Computed values

Ba2PdCuP2 (space group No. 38) / r2SCAN+SOC (remark: doubtful) / average DOS within approximately ±0.4 eV of the Fermi level 0.290 states/eV per atom
CaScGa (space group P63/mmc) / HSE / formation energy per atom -0.38 eV atom⁻¹
MoPd3 (space group No. 139) / EAM (force field) / volume per atom 15.6 A^3/atom
SrSnF6 (space group No. 166) / HSE (remark: without LO-TO splitting) / top zone-centre optical mode 602 cm^-1
CaLaRu2Sn2 (space group No. 99), (001) plane strained biaxially by +1.5% / r2SCAN+SOC / average DOS within approximately ±0.2 eV of the Fermi level 0.562 states/eV per atom / strain energy Es 6.117 meV atom⁻¹ / mean in-plane stress (negative in compression) 2.647 GPa
In5Ga2As7 (space group I-4m2) / PET-OMAD-S (machine-learned potential) / lowest optical-branch frequency at the BZ center (negative for an imaginary mode) 34.69 cm^-1
LiBaTlSb2 (space group No. 119) / GGA-PBEsol (remark: without LO-TO splitting) / top zone-centre optical mode 233 cm^-1
SrMg2Bi2 (space group No. 164) / LDA / theoretical E_gap 0.58 eV
Cd2MnI5Cl (space group No. 8), uniaxial [100] strain of -1.5% / r2SCAN+rVV10 / volume per atom 33.5 A^3/atom
YCuSTe (space group R-3m) / r²SCAN / lowest optical-branch frequency at the BZ center (negative for an imaginary mode) 11.48 cm^-1
Sr2CaPbTe4 (space group No. 10), +1.5% axial strain along [001] at fixed cross-section / r²SCAN / strain energy Es 1.646 meV atom⁻¹ / uniaxial tensile stress (negative in compression) 0.968 GPa
Hf2ZrTaTi8 (space group C2/m) / HSE / theoretical E_gap 0.00 eV
Sc6Ga2N (space group No. 225) / HSE / theoretical E_gap 0.00 eV
NaIrS2 (space group No. 166) / WC / formation energy per atom -0.74 eV atom⁻¹
Ba3Zn (space group No. 123) / r²SCAN / average DOS within approximately ±0.4 eV of the Fermi level 1.162 states/eV per atom / ω_max(Γ) of the simulation cell 98.36 cm^-1
CaMg2NAs (space group No. 123) / HSE / theoretical smallest direct gap 0.615 eV / median photon energy of the optical transitions 4.557 eV
Y2IrSi (space group No. 38) / PET-OMAD-S (machine-learned potential) / volume per atom 21.4 A^3/atom
W2AlGaS8 (space group No. 8) / r²SCAN / formation energy per atom -0.70 eV atom⁻¹
CaIn2O4 (space group Fd-3m) / MS0 / me* 0.31 m₀
Sn5Ge2Si3 (space group R3m), at 3 GPa / GGA-PBEsol / unit cell dimension a 4.162 Å / cell length c 52.43 Å / crystallographic density Dx 5.215 g/cm³ / mean nearest-neighbor separation 2.528 Å / distance from germanium to the closest atom in its first coordination shell 2.505 Å / longest Ge–X distance (X = first-shell neighbor) 2.617 Å
BaSr (space group No. 227) / LDA / average DOS within approximately ±0.2 eV of the Fermi level 1.569 states/eV per atom / avg. Fermi velocity vF 2.345 10⁵ m/s
PtNiGe2Si2 (space group R-3m), +2.4% uniaxial strain along [0001] / r²SCAN / average transverse strain -0.988 %
AuInSn (space group No. 186) / HSE / theoretical E_gap 0.00 eV
zinc-blende boron phosphide, strained +4.5% in shear between [110] and [001] / PBEsol+D3(BJ) (remark: without LO-TO splitting) / top zone-centre optical mode 850 cm^-1; vs measured: unstrained BP (zinc blende, F-43m): highest zone-centre phonon 794 cm⁻¹ (300 K, Raman scattering)